Simulation summary

A niobium-on-germanium substitution in Tl₂GeS₃ [No. 2] (1 in 6) was studied in DD-r2SCANH, where its calculated widest gap near the Fermi level equals 1.756 eV, its calculated gap between filled and empty levels equals 1.756 eV, its net spin moment of the cell equals 1 μB and its largest spin moment on one atom equals 0.531 μB. When undoped Tl2GeS3 (P-1) is measured, the band gap is 2.3 eV.
A gallium-on-tin substitution in ilmenite-type CaSnO₃ (12.5% Ga) was studied in PBE0, where its calculated widest gap near the Fermi level equals 4.243 eV, its calculated gap between filled and empty levels equals 0.988 eV, its net spin moment of the cell equals 1 μB and its largest spin moment on one atom equals 0.155 μB. Measurements on undoped CaSnO3 (R-3) find a band gap of 4.4 eV (powder, optical absorption).
A neutral Cu interstitial in In5Al3P8 [Cm] (32-atom cell) was studied in AM05, where its calculated widest gap near the Fermi level equals 0.431 eV and its calculated gap between filled and empty levels equals 0.000 eV.
Within PBEsol, a tin-on-antimony substitution (next to 4 Ga) in ordered Ga₀.₇₅Al₀.₂₅Sb [No. 20] (1 in 16) is found to have a calculated widest gap near the Fermi level of 0.281 eV and a calculated gap between filled and empty levels of 0.000 eV.
Within HSE06, a gadolinium-on-lanthanum substitution in LaY₅N₆ [No. 12] (1 in 4) is found to have a calculated widest gap near the Fermi level of 0.998 eV, a calculated gap between filled and empty levels of 0.998 eV, a net spin moment of the cell of 7 μB and a largest spin moment on one atom of 6.970 μB.
Within r2SCAN+D3(BJ)-ATM, an antimony-on-tellurium substitution (site 1 of 2) in ordered ZnS₀.₃₇₅Se₀.₃₇₅Te₀.₂₅ [No. 156] (1 in 6) is found to have a calculated widest gap near the Fermi level of 0.385 eV and a calculated gap between filled and empty levels of 0.000 eV.
Within LDA, an arsenic-on-nitrogen substitution (next to 2 Al and 2 Ga) in Ga₂Al₂NP₃ [No. 6] (1 in 4) is found to have a calculated widest gap near the Fermi level of 0.501 eV and a calculated gap between filled and empty levels of 0.501 eV.
Re substituting for V in B-V2O5 [C2/c] (1 in 8) was studied in HSE06 (remark: doubtful: the cell isn't fully relaxed), where its calculated widest gap near the Fermi level equals 2.012 eV, its calculated gap between filled and empty levels equals 2.012 eV, its net spin moment of the cell equals 2 μB and its largest spin moment on one atom equals 0.756 μB. As measured, undoped V2O5 (orthorhombic, Pmmn) has an optical gap of 2.2 eV (single crystal, optical absorption edge).
Within SCAN+rVV10, a selenium-on-sulfur substitution in Cu₃NbS₂Te₂ [No. 35] (1 in 8) is found to have a calculated widest gap near the Fermi level of 1.123 eV and a calculated gap between filled and empty levels of 1.123 eV.
A neutral O interstitial in CdZn5SeTe5 [P3m1] (48-atom cell) was studied in HSE06, where its calculated widest gap near the Fermi level equals 1.903 eV and its calculated gap between filled and empty levels equals 1.903 eV.
Within HSE06, PdF₄ [No. 109] is found to have a calculated widest gap near the Fermi level of 3.088 eV and a calculated gap between filled and empty levels of 3.088 eV.
Within GW (G0W0@r2SCAN), S substituting for O (site 4 of 6) in TaNbO5 [P2/m] (1 in 20) is found to have a calculated widest gap near the Fermi level of 2.899 eV and a calculated gap between filled and empty levels of 2.899 eV.
Within PBEsol, Rb3LuF6 [C2/m] is found to have a calculated widest gap near the Fermi level of 5.288 eV and a calculated gap between filled and empty levels of 5.288 eV.
Zn substituting for B in a sheet of UB2O6 (1 in 6) was studied in r2SCAN, where its calculated widest gap near the Fermi level equals 2.166 eV and its calculated gap between filled and empty levels equals 0.269 eV.
Within SCAN, a neutral Ga vacancy (site 4 of 4) in Ga2BP3 [P3m1] (48-atom cell) (remark: doubtful: the moment doesn't fit the electron count, so bands are partly filled on this k-mesh) is found to have a calculated widest gap near the Fermi level of 0.375 eV and a calculated gap between filled and empty levels of 0.000 eV.
Within GW (G0W0@PBEsol), ordered ZnS₀.₇₅Te₀.₂₅ [No. 8] is found to have a calculated widest gap near the Fermi level of 1.811 eV and a calculated gap between filled and empty levels of 1.811 eV.
CdAl₄P₄Se [No. 160] was studied in DD-r2SCANH, where its calculated widest gap near the Fermi level equals 2.579 eV and its calculated gap between filled and empty levels equals 2.579 eV.
Within TM, Be substituting for Al (site 2 of 3) in Ga5Al3As8 [R3m] (1 in 9) is found to have a calculated widest gap near the Fermi level of 0.956 eV and a calculated gap between filled and empty levels of 0.000 eV.
Within HSE06, a neutral vacant phosphorus site in In₃PAs₂ [No. 186] (36-atom cell) is found to have a calculated widest gap near the Fermi level of 0.249 eV, a calculated gap between filled and empty levels of 0.000 eV, a net spin moment of the cell of 0.998 μB and a largest spin moment on one atom of 0.110 μB. In experiments on undoped In3PAs2 (alloy, F-43m), the band gap is 0.7 eV (0 K, transmission edge and photoluminescence).
Within MS1, β-Lu₂Si₂O₇ is found to have a calculated widest gap near the Fermi level of 5.277 eV and a calculated gap between filled and empty levels of 5.277 eV. When it is measured, the optical gap is 7.15 eV (10 K, exciton peak in synchrotron VUV luminescence excitation).
A selenium-on-sulfur substitution (site 6 of 6) in HfTiPtS₆ [No. 156] (1 in 24) was studied in MVS, where its calculated widest gap near the Fermi level equals 0.552 eV and its calculated gap between filled and empty levels equals 0.552 eV.
An arsenic-on-selenium substitution (site 3 of 7) in Mg₂Cd₄HgSe₇ [No. 160] (1 in 28) was studied in r2SCAN (remark: doubtful: the moment doesn't fit the electron count, so bands are partly filled on this k-mesh), where its calculated widest gap near the Fermi level equals 0.510 eV and its calculated gap between filled and empty levels equals 0.000 eV.
A neutral vacant sulfur site in ordered ZnS₀.₅Te₀.₅ [No. 160] (28-atom cell) was studied in LDA, where its calculated widest gap near the Fermi level equals 1.007 eV and its calculated gap between filled and empty levels equals 1.007 eV. Measurements on undoped ZnS0.5Te0.5 (alloy) find a band gap of 2.36 eV.
Within PBEsol+U, Bi substituting for Pb in PbZn3S4 [P-43m] (1 in 4) is found to have a calculated widest gap near the Fermi level of 0.667 eV and a calculated gap between filled and empty levels of 0.000 eV.